Simulation summary

vdW-DF-C09 predicts that HfN [P6_3/mmc, no. 194] has a calculated band gap of 0.0 eV. Measurements on HfN (Fm-3m) find a band gap of 0 eV (a metal, no gap).
DFT (LDA) gives 2H delafossite CuInO2 (-3.6% (0001) biaxial strain) a calculated band gap of 0.5 eV.
DFT-PBE predicts that Ta2NbCN2 [P-6m2, no. 187] has a calculated band gap of 0.0 eV.
PBEsol0 predicts that YScGaN3 [I4mm, no. 107] has a calculated band gap of 2.1 eV.
DFT (LDA) gives Sc2AlIn3N6 [P1, no. 1] (5 GPa) a calculated band gap of 1.8 eV.
DFT-PBEsol predicts that Li2NbBiO6 [R-3, no. 148] has a calculated band gap of 1.5 eV.
HSE06@PBE gives KNbO3 [Pm, no. 6] a calculated band gap of 3.8 eV.
DFT-PBEsol predicts that K2AuAs [Cmcm, no. 63] (+1% (001) biaxial strain) has a calculated band gap of 0.9 eV.